Calculated properties

Task: estimate the DFT-PBE result for In2GaAs3 (Cmcm) (6 GPa).
Answer: volume 20.7 Å³/atom

Q: What does DFT-PBEsol give for a nanosheet of HfO2 (hafnium dioxide)?
A: The hole mass (harmonic mean over directions) is 1.581 m_e.

Q: What does LDA (VWN) give for ZrTiPd2Si4 (Pm)?
A: The density of states within about 0.2 eV of the Fermi level is 0.313 states/eV per atom.

Q: What does TPSS give for Sn8AuPd (C222) (remark: doubtful: it includes the strain energy of another functional's geometry)?
A: The formation energy is -0.21 eV/atom.

Q: What does PBE+D3(BJ) give for TiOS (P-4m2)?
A: The density is 3.055 g/cm³, the mean distance to the nearest neighbour is 2.056 Å, the lattice constant a is 3.363 Å, the lattice constant c is 9.223 Å and the mean distance from the Ti site to its 4 nearest neighbours is 2.056 Å.

Q: What does DFT-PBEsol give for Zr3La4O12 (R-3) (biaxially strained by -1% in the (0001) plane)?
A: The energy relative to the unstrained cell is 3.075 meV/atom and the mean in-plane stress, positive in tension is -3.464 GPa.

Q: What does PET-MAD-S 1.6 (machine-learned potential) give for TiCdCu2S4 (I-42m)?
A: The lowest optical phonon at the zone centre (negative if imaginary) is 58.49 cm⁻¹.

Task: estimate the DFT-PBEsol result for AgO (I41/a) (+3% biaxial strain in the (100) plane).
Answer: energy relative to the unstrained cell 4.789 meV/atom and mean in-plane stress, positive in tension 2.157 GPa

Task: estimate the DFT-PBE result for zinc-blende AlAs (F-43m) (-3% biaxial strain in the (001) plane).
Answer: lowest optical phonon at the zone centre (negative if imaginary) 355.8 cm⁻¹ and mean electronic relative permittivity 9.416
When unstrained AlAs (sphalerite, F-43m) is measured, the electronic permittivity is 8.16 (extrapolated to high frequency).

Task: estimate the DFT-r2SCAN result for Sn8S7Se (P2/m) (fixed Pb8S7Se cell).
Answer: mean distance to the nearest neighbour 2.882 Å and mean distance from the Sn site to its 6 nearest neighbours 3.002 Å

Q: What does DFT-r2SCAN give for GeCP2H5I3 (Amm2)?
A: The formation energy is 0.06 eV/atom.

Q: What does HSE06@PBE give for LaSbIn2O6 (P-3m1) (1.5 GPa)?
A: The calculated smallest direct gap is 3.430 eV.

Q: What does PET-OMAD-S (machine-learned potential) give for rhombohedral lanthanum gallate (biaxially strained by -0.75% in the (0001) plane)?
A: The lowest optical phonon at the zone centre (negative if imaginary) is 102.4 cm⁻¹.

Q: What does PET-OMat-S (machine-learned potential) give for RuCoSi4 (R-3m)?
A: The elastic constant C44 is 67.82 GPa, the Poisson's ratio (Hill average) is 0.371, the longitudinal speed of sound in a polycrystal is 6.378 km/s, the transverse speed of sound in a polycrystal is 2.886 km/s and the elastic Debye temperature is 401.5 K.

Task: estimate the rSCAN result for Mo2SSe2Te (P3m1) (+1.5% biaxial strain in the (0001) plane, other dimensions held).
Answer: mean electron effective mass 0.64 m_e

Q: What does r²SCAN+D3(BJ) give for Li3P (lithium phosphide) (Fm-3m)?
A: The volume is 12.7 Å³/atom.
In experiments on Li3P (P63/mmc), the volume is 14.63 Å³/atom (167 K, diffraction).

Task: estimate the RPBE result for InScN2 (R-3m).
Answer: volume 12.5 Å³/atom

Task: estimate the Stillinger-Weber (force field) result for zinc blende ZnS (strained +2.25% in shear between [001] and [110]).
Answer: energy relative to the unstrained cell 0.750 meV/atom and shear stress 0.549 GPa

Task: estimate the DFT-r2SCAN result for V5B2Si T2 phase (under uniaxial strain of +1% in the [110] direction).
Answer: volume 11.2 Å³/atom
Experimentally, unstrained V5B2Si (I4/mcm) has a volume of 11.38 Å³/atom (diffraction).

Q: What does DFT-r2SCAN give for CoLiCsF4 (P4/mmm) (1.5 GPa)?
A: The largest spin moment on one atom is 2.513 μB.

Q: What does DFT-r2SCAN give for Ni3Co2Si10 (I4/mmm) (biaxially strained by -1.5% in the (001) plane)?
A: The volume is 12.5 Å³/atom.

Task: estimate the DFT-PBE result for CsCdF2I (Pmmm).
Answer: calculated smallest direct gap 2.249 eV

Task: estimate the GFN1-xTB (tight binding) result for W3NbS8 (Pmm2) (biaxially strained by +0.5% in the (010) plane).
Answer: density of states within about 0.4 eV of the Fermi level 0.312 states/eV per atom, energy relative to the unstrained cell 0.656 meV/atom and mean in-plane stress, positive in tension 1.022 GPa

Q: What does GFN1-xTB (tight binding) give for MoW2SnS8 (P3m1) ([11-20] axis strained by -3%, remaining dimensions unchanged) (remark: doubtful: it relaxed to a cell whose proportions differ from the given one's by over 8%)?
A: The energy relative to the unstrained cell is 9.989 meV/atom and the uniaxial stress, positive in tension is -6.532 GPa.

Q: What does DFT-PBEsol give for normal spinel nickel aluminum oxide?
A: The bulk modulus is 205 GPa.

Q: What does optB88-vdW give for Pt7Co6Fe (P4/mmm) (10 GPa)?
A: The net magnetic moment is 1.15 μB/atom.

Q: What does DFT-r2SCAN give for ZrTiBa2O6 (P4mm)?
A: The calculated band gap is 2.85 eV.
Experiment gives ZrTiBa2O6 (alloy, Pm-3m) a band gap of 3.3 eV (diffuse reflectance).

Q: What does DFT-HSE06 give for Ga3In3NAs5 (Pm) (under uniaxial strain of -1.6% in the [001] direction) (remark: doubtful: the step to a band edge, which was taken from another method's bands, may not hold here)?
A: The calculated band gap is 0.00 eV.

Task: estimate the DFT-PBE result for a nanosheet of NiSe (nickel(II) selenide) (biaxial in-plane strain ε = +2%).
Answer: work function 4.68 eV

Q: What does DFT-PBEsol give for Mn2Sb (dimanganese antimonide) (P4/nmm) (strained +2.25% in shear between [001] and [110]) (remark: not the ground state; doubtful)?
A: The spin polarisation near the Fermi level is -12.34 %.

Task: estimate the DFT-PBE result for Rh (metallic rhodium) (Fm-3m).
Answer: bulk modulus 259 GPa
In experiments on it, the bulk modulus is 270.4 GPa (300 K).

Task: estimate the PET-OMAD-S (machine-learned potential) result for InHg (R-3m) (biaxially strained by -2.25% in the (0001) plane).
Answer: volume 24.1 Å³/atom
As measured, unstrained InHg (R-3m) has a volume of 24.34 Å³/atom (diffraction).